{"compound": "C13H15NO3", "space_group": "Cc", "method": "HSE06 hybrid DFT", "theoretical E_g^dir [eV]": 4.87, "theoretical SOC-corrected band gap [eV]": 4.85}
{"compound": "barium tantalum oxide Ba₄Ta₂O₉", "space_group": "P6₃/m, #176", "method": "GW (G₀W₀@r2SCAN)", "theoretical E_g^dir [eV]": 6.13, "spectral weight of the quasiparticle peak at the VBM": 0.77, "quasi-particle pole strength at the conduction band bottom": 0.85, "theoretical SOC-corrected band gap [eV]": 6.08, "theoretical minimum direct band gap with spin-orbit coupling [eV]": 6.12}
{"compound": "wurtzite CdTe", "space_group": "P6₃mc, #186", "method": "GW (G₀W₀@r2SCAN)", "theoretical E_g^dir [eV]": 1.86, "spectral weight of the quasiparticle peak at the VBM": 0.77, "quasi-particle pole strength at the conduction band bottom": 0.80, "theoretical SOC-corrected band gap [eV]": 1.59, "theoretical minimum direct band gap with spin-orbit coupling [eV]": 1.59, "measured": "CdTe (P63mc): band gap = 1.47 eV (film, UV-Vis absorption); CdTe (wurtzite, P63mc): band gap = 1.53 eV (nanostructure, micro-photoluminescence)"}
{"compound": "Rb₅Br₄F", "space_group": "I4, #79", "method": "HSE06 hybrid DFT", "theoretical E_g^dir [eV]": 5.48, "theoretical SOC-corrected band gap [eV]": 5.32, "theoretical minimum direct band gap with spin-orbit coupling [eV]": 5.32}
{"compound": "LaMgON", "space_group": "Pca21", "method": "HSE06 hybrid DFT", "theoretical E_g^dir [eV]": 2.56, "theoretical SOC-corrected band gap [eV]": 2.51}
{"compound": "GdErO₂Br₂", "space_group": "P4mm, #99", "method": "HSE06 hybrid DFT", "remark": "4f levels left out", "theoretical E_g^dir [eV]": 5.50}
{"compound": "calcium cerium fluoride CaCeF₆", "space_group": "Fm3̄m, #225", "method": "HSE06 hybrid DFT", "theoretical E_g^dir [eV]": 5.54, "theoretical SOC-corrected band gap [eV]": 5.39, "theoretical minimum direct band gap with spin-orbit coupling [eV]": 5.39}
{"compound": "GaSiAsTe", "space_group": "P3m1, #156", "method": "HSE06 hybrid DFT", "theoretical E_g^dir [eV]": 0.83, "theoretical SOC-corrected band gap [eV]": 0.77, "theoretical minimum direct band gap with spin-orbit coupling [eV]": 0.77}